DFT results

| compound | symmetry | system | method | remark | result | measured |
|---|---|---|---|---|---|---|
| BiSbSe$_{3}$ | Pmn2$_{1}$ | free-standing 2D crystal, 3 layers | HSE06+D3(BJ) | - | calculated VBM–CBM gap 1.28 eV | - |
| Sr$_{3}$Ni | P6$_{3}$22 | - | GGA-PBEsol | - | atomic volume 38.7 Å3/atom | - |
| Co$_{2}$Al$_{5}$ | P6$_{3}$/mmc | Pb$_{Al}$ (next to 6 Al and 6 Co), 1 in 20 | r²SCAN | - | substitutional energy 3.69 eV | - |
| Li6TaNbO8 | Pm | - | GGA-PBEsol | doubtful | directionally averaged hole effective mass (harmonic mean) 4.193 m_0 | - |
| (010)-oriented KLiCu$_{2}$Cl$_{4}$ surface | I222 | 11.0 Å film | SevenNet-l3i5+D3(BJ) (machine-learned potential) | - | surface formation energy 0.24 J/m2 | - |
| Co$_{2}$FeSi | Fm-3m | - | OFR2 | - | near-Fermi-level density of states (DOS, window half-width ≈ 0.4 eV) 0.889 states/eV per atom; spin polarisation of the electronic states near the Fermi level -60.22 %; largest local magnetic moment (spin contribution) 2.881 μ_B | ordered moment = 2.6 μB (L2_1 full Heusler, for Fe, 300 K, XMCD at L2) |
| AgBC$_{4}$P$_{4}$ | P-43m | - | LDA | doubtful | directionally averaged hole effective mass (harmonic mean) 2.200 m_0 | - |
| Ta4VN5 | P-6m2 | neutral V-on-Ta antisite (site 2 of 2), 40-atom cell, from the pure elements | r2SCAN+D3(BJ) | - | ΔE$_{f}$ 0.16 eV | - |